{"compound": "SnZnY", "space_group": "P6_3/mmc", "system": "cadmium atom occupying a tin lattice site, 1 in 12", "method": "HSE06", "remark": "doubtful", "substitution energy E_sub [eV]": 1.03}
{"compound": "HgAsP", "space_group": "R3m", "system": "(11-20)-oriented surface, 7.0 Å film", "method": "HISS+SOC", "E_vac − E_VBM [eV]": 5.26}
{"compound": "W8Nb2Ta", "space_group": "C2/m", "system": "(0 0 1)-oriented surface, 13.7 Å film", "method": "r2SCAN+SOC", "calculated E_gap [eV]": 0.00}
{"compound": "Al2GaFe5", "space_group": "I4/mmm", "system": "neutral aluminum on the gallium site, 32-atom cell, from the pure elements", "method": "PBEsol", "E_form [eV]": -0.44}
{"compound": "BSe", "space_group": "R3m", "system": "free-standing 2D crystal, 1 layer", "method": "rVV10", "electron band mass [m0]": 0.33}
{"compound": "Ni3PtCo", "space_group": "I4mm", "method": "PBEsol", "aggregate shear-wave velocity VS [km s⁻¹]": 2.890, "Debye temperature (elastic) [K]": 426.6}
{"compound": "ordered Sc3Te0.5Se0.5", "space_group": "Amm2", "method": "PBEsol", "atomic volume [A^3/atom]": 21.6}
{"compound": "TiW8", "space_group": "I4/mmm", "system": "(110) surface, 13.4 Å film", "method": "PET-OMAD-S (machine-learned potential)", "surface energy σ [J m-2]": 3.48}
{"compound": "Rh2LaSi2N", "space_group": "I4/mmm", "system": "(1 0 0)-oriented surface, 4.0 Å film", "method": "r2SCAN+SOC", "mean density of states in a window of roughly ±0.2 eV centred on EF [states/eV per atom]": 0.508}
{"compound": "InCdPSe", "system": "(11-20) thin film, about 8 Å thick (on the ordered crystal's own axes)", "method": "HISS", "electron affinity [eV]": 3.78}
{"compound": "HfGeO4", "space_group": "I4_1/a", "system": "vanadium atom occupying a germanium lattice site, 1 in 4", "method": "HSE06", "remark": "doubtful", "calculated width of the largest electronic gap close to EF [eV]": 2.939}
{"compound": "NbZrSb", "space_group": "Pnma", "method": "rev-vdW-DF2", "mean density of states in a window of roughly ±0.4 eV centred on EF [states/eV per atom]": 0.499}
{"compound": "Ga3Al3PSb5", "space_group": "Pmm2", "system": "Te substituting for Sb (site 4 of 5), 1 in 10", "method": "mBEEF", "remark": "doubtful: it includes the strain energy of another functional's geometry", "substitution energy E_sub [eV]": 0.47}
{"compound": "NbSn2", "space_group": "I4/mcm", "measured": "NbSn2 (Fddd): volume = 22.19 Å³/atom (diffraction)", "method": "SOGGA", "atomic volume [A^3/atom]": 21.6}
{"compound": "In2MnZr2Se6", "space_group": "C2/m", "method": "r²SCAN", "largest on-site spin moment [Bohr magnetons]": 4.385}
{"compound": "LiBC4N4", "space_group": "P-43m", "system": "Zn substituting for B, 1 in 4", "method": "PBEsol", "substitution energy E_sub [eV]": 4.77}
{"compound": "Al3BN2P2", "space_group": "P3m1", "method": "r²SCAN", "mean density of states in a window of roughly ±0.4 eV centred on EF [states/eV per atom]": 0.039}
{"compound": "Zr2Se", "space_group": "P6_3/mmc", "system": "(11-20)-oriented surface, 6.9 Å film", "method": "PET-MAD-S 1.6 (machine-learned potential)", "surface energy σ [J m-2]": 1.62}
{"compound": "AlAu6Y", "space_group": "C2/m", "system": "neutral gold on the yttrium site, 32-atom cell, from the pure elements", "method": "HSE06", "remark": "doubtful: it includes the strain energy of another functional's geometry", "E_form [eV]": 2.91}
{"compound": "SnPb6Se7", "space_group": "C2/m", "method": "HSE06", "calculated width of the largest electronic gap close to EF [eV]": 0.591, "calculated electronic gap between occupied and empty levels [eV]": 0.591}
{"compound": "Co12Y2P7", "space_group": "P-6", "system": "tantalum atom occupying an yttrium lattice site (15-fold site), 1 in 4", "method": "BEEF-vdW", "remark": "doubtful: the cells may differ in a second way, such as a distortion that only some of them made, so their differences needn't come from the stated change", "total spin moment per cell [Bohr magnetons]": 11.01}
{"compound": "YSi2", "system": "(110) thin film, about 8 Å thick, with Lu for the outermost Y", "method": "PBEsol", "work function φ [eV]": 3.97}
{"compound": "W2VB2", "space_group": "P4/mbm", "system": "gallium atom occupying a boron lattice site, 1 in 12", "method": "r²SCAN", "substitution energy E_sub [eV]": 3.02}
{"compound": "RhLaNP", "space_group": "P4/nmm", "system": "(1 0 0)-oriented surface, 3.9 Å film", "method": "HSE06", "calculated smallest direct gap [eV]": 0.705}
{"compound": "ordered ZnS0.875Se0.125", "space_group": "P-4m2", "method": "HSE06", "unit cell dimension a [Å]": 3.861, "unit-cell edge length c [Å]": 21.83}
{"compound": "InAg2AuSc4", "space_group": "R-3m", "system": "neutral gold on the scandium site (14-fold site), 32-atom cell, from the pure elements", "method": "AM05", "remark": "doubtful: it includes the strain energy of another functional's geometry", "E_form [eV]": 0.34}
{"compound": "CrNa3SiCO7", "space_group": "P2_1/m", "method": "HISS", "calculated E_gap [eV]": 5.99}
{"compound": "Al4Co5Cr", "space_group": "P4/mmm", "method": "PBEsol", "unit cell dimension a [Å]": 2.819, "unit-cell edge length c [Å]": 14.16, "crystallographic density Dx [g/cc]": 6.710, "mean NN distance [Å]": 2.437, "shortest interatomic distance d_min [Å]": 2.413}
{"compound": "IrCo3Ta4Ge4", "space_group": "R3m", "method": "PBEsol", "enthalpy of formation [eV/atom]": -0.18}
{"compound": "ZrZn2Ge2", "space_group": "Cmcm", "system": "(0 0 1)-oriented surface, 7.6 Å film", "method": "PBEsol", "calculated E_gap [eV]": 0.00}
{"compound": "Co5Pt6Cu", "system": "(010) film, about 11 Å thick ({110} on the underlying tetragonal axes)", "method": "HSE06", "remark": "doubtful: the cells may be in different spin or electronic states, so their differences needn't come from the stated change", "work function φ [eV]": 4.85}
{"compound": "NiLaGe2", "space_group": "Pnma", "system": "(0 0 1)-oriented surface, 10.5 Å film", "method": "HSE06", "work function φ [eV]": 3.81}